SCAN gives MoO₂Se (space group P4/mmm) (remark: doubtful: it includes the strain energy of another functional's geometry) a heat of formation of -1.34 eV per atom. DFT (LDA) predicts that wurtzite AlAs (space group P63mc) has a bulk elastic modulus of 76 GPa. Measurements on AlAs (F-43m) find a bulk modulus of 74 GPa (X-ray diffraction in a diamond anvil cell). DFT-PBE gives PbCaTi2O6 (space group P4/mmm) (at 4.5 GPa) a unit cell dimension a of 3.892 Å, a c-axis length of 7.794 Å, a ρ_calc of 6.175 g cm⁻³, a mean nearest-neighbour distance of 2.094 Å, a smallest first-neighbour distance of oxygen of 1.908 Å and a maximum first-shell O–neighbour separation r_max of 1.989 Å. vdW-DF gives Ti2W2CoCu3 (space group I4mm) an electronic DOS in a window of about ±0.2 eV centered on the Fermi energy of 0.933 states/eV per atom. rSCAN gives AlB2-type TaB₂ (space group P6/mmm) an electronic DOS in a window of about ±0.2 eV centered on the Fermi energy of 0.323 states/eV per atom and a Fermi-surface average of vF of 9.042 10⁵ m/s. DFT-PBE gives SnGe₃SeTe₃ (space group Cm) (biaxial ε∥ = +1%, (001) plane) a cell volume per atom of 28.5 A^3/atom. SCAN predicts that LiGe₂N₃ (space group Cmc2₁) (lattice fixed to that of LiSi₂N₃) has a calculated Eg of 4.05 eV. Experiment gives LiGe2N3 (Cmc21) an optical gap of 3.9 eV (at room temperature, by diffuse reflectance, on a powder). DFT (LDA) gives TlCdI3 (space group Cmcm) a heat of formation of -0.86 eV per atom. HSE06@PBE gives SnHf₂GeO₈ (space group Immm) (+1.2% axial strain in the [100] direction) a calculated Eg of 3.77 eV. r2SCAN+SOC predicts that a sheet of PbSeO3 (+1.5% biaxial strain in its plane) has a calculated lowest direct bandgap of 4.058 eV. DFT-PBEsol gives bcc Fe (space group Im-3m) a C12 of 176.1 GPa, a C44 of 132.9 GPa and a maximum atom-resolved spin moment of 2.137 μ_B. When it is measured, the C12 is 134.6 GPa (α), the C44 is 116.4 GPa (bcc, single crystal, 298 K) and the ordered moment is 2.18 μB (for Fe, spin moment, 3d plus 4s, neutron diffraction). DFT-PBEsol gives Co₁₁Rh (space group Pmm2) (biaxial ε∥ = +1.5%, (100) plane) a cell volume per atom of 10.9 A^3/atom. DFT-PBE predicts that InYN₂ (space group P4/mmm) (remark: without LO-TO splitting) has an ω_max(Γ) of 445 cm-1. DFT-PBEsol gives ordered Ge₀.₂Si₀.₈ (space group R3m) a harmonic average of the effective mass of holes over crystal directions of 0.189 m0. DFT-PBEsol predicts that a sheet of HfZrS4 (+1.5% biaxial strain in its plane) has a harmonic average of the effective mass of holes over crystal directions of 0.248 m0, a strain energy of 4.716 meV/atom and a mean in-plane 2D stress (positive = tensile) of 1.362 N/m. B3LYP predicts that ScGaO₃ (space group R3̄) has a calculated lowest direct bandgap of 6.544 eV.